crystal  symmetry  case  functional  remark  result  expt.
Cl₃PSr₃  Pm-3m  -  TPSSh  -  computed E_gap 2.36 eV  -
GeSY₂  R-3m  -  r2SCAN+SOC  -  formation enthalpy -1.72 eV atom⁻¹  -
ordered Ti₀.₇₅Hf₀.₂₅  Amm2  -  HSE06  -  density of electronic states g(E) within roughly 0.2 eV on either side of the Fermi level 0.559 states/eV per atom; ⟨vF⟩ 4.344 10⁵ m/s  -
AuIn₃Sr₂  Cm  -  PET-OMat-S (machine-learned potential)  -  frequency of the lowest Γ-point optical mode (negative values denote imaginary frequencies) 48.19 cm-1  -
ordered Cs₀.₅Rb₀.₅TlHgS₂  P2  -  PET-OMat-S (machine-learned potential)  -  volume 38.8 Å³ per atom  -
AgAlMnTe₃  Cm  -  PET-OMat-S+D3(BJ) (machine-learned potential)  not the ground state  bulk modulus B0 47 GPa  -
NbTi2SiC4  P3m1  -  r2SCAN  -  frequency of the lowest Γ-point optical mode (negative values denote imaginary frequencies) 84.23 cm-1  -
C₂GeInMo₄  P-6m2  -  r2SCAN  -  basal-plane resistivity due to electron-phonon scattering at room temperature 29.85 micro-ohm cm; phonon-limited resistivity along the c axis at room temperature 158.4 micro-ohm cm; electron-phonon interaction constant lambda 0.748; electron mean free path (EMFP) at room temperature 2.967 nm  -
ordered AuSeI₀.₂₅Br₀.₇₅  P1  -  r2SCAN  -  formation enthalpy -0.22 eV atom⁻¹  -
AuZn2AlTe4  I-42m  on the lattice of AgZn2AlTe4  HSE06  -  frequency of the lowest Γ-point optical mode (negative values denote imaginary frequencies) 36.75 cm-1  -
CdF₄Sr  I4₁/a  -  HISS  -  frequency of the lowest Γ-point optical mode (negative values denote imaginary frequencies) 62.61 cm-1  -
In2GaAlAs4  R3m  -  PBEsol  without LO-TO splitting  top zone-centre optical mode 355 cm-1  -
Al2SiGeP2  Cm  -  MACE-MPA-0 (machine-learned potential)  -  volume 21.4 Å³ per atom  -
ordered In₀.₅Ga₀.₅VO₄  C2/m  -  r2SCAN  -  highest Gamma-point phonon wavenumber of the calculated cell 953.6 cm-1; ΔH_mix relative to InVO₄ (Cmcm) and GaVO₄ (Cmcm) -0.901 meV per atom  -
TiTaVRh  F-43m  -  MVS  -  density of electronic states g(E) within roughly 0.2 eV on either side of the Fermi level 1.013 states/eV per atom; ⟨vF⟩ 2.627 10⁵ m/s  -
Mg₂Pb₃S₃Se₂  R-3m  +2% (10-10) biaxial strain  MACE-MPA-0 (machine-learned potential)  without LO-TO splitting  top zone-centre optical mode 282 cm-1  -
CuTi₃  Pm-3n  -  PBEsol  -  density of electronic states g(E) within roughly 0.2 eV on either side of the Fermi level 1.243 states/eV per atom; Hill-averaged shear modulus GH 58.68 GPa; E_Hill 153.7 GPa; elastic modulus C11 237.9 GPa; elastic modulus C12 83.04 GPa; elastic modulus C44 48.67 GPa  -
GaAl5P5As  Cm  at 1 GPa  HSE06  -  computed E_gap 2.15 eV  -
full-Heusler Fe₂MnSi  -  -1.6% (110) biaxial strain  PET-OMat-S (machine-learned potential)  -  volume 10.6 Å³ per atom  unstrained Fe2MnSi (Fm-3m): volume = 10.92 Å³/atom (diffraction)
Al₂In₄P₃Sb₃  P3m1  -  MACE-MPA-0 (machine-learned potential)  -  bulk modulus B0 54 GPa  -
zircon-type lutetium orthovanadate  -  +2.4% uniaxial deformation along [001], cell otherwise fixed  DD-r2SCANH  -  computed E_gap 5.38 eV  unstrained LuVO4 (I41/amd): band gap = 3.87 eV (luminescence excitation spectra)
In₆Pd  P4/mmm  -  BEEF-vdW  -  density of electronic states g(E) within roughly 0.2 eV on either side of the Fermi level 0.523 states/eV per atom  -
Ag₂Au₂La  Immm  -  r2SCAN  -  volume 21.7 Å³ per atom  -
BiI₆In₂Li  R3  -  r2SCAN  without LO-TO splitting  top zone-centre optical mode 165 cm-1  -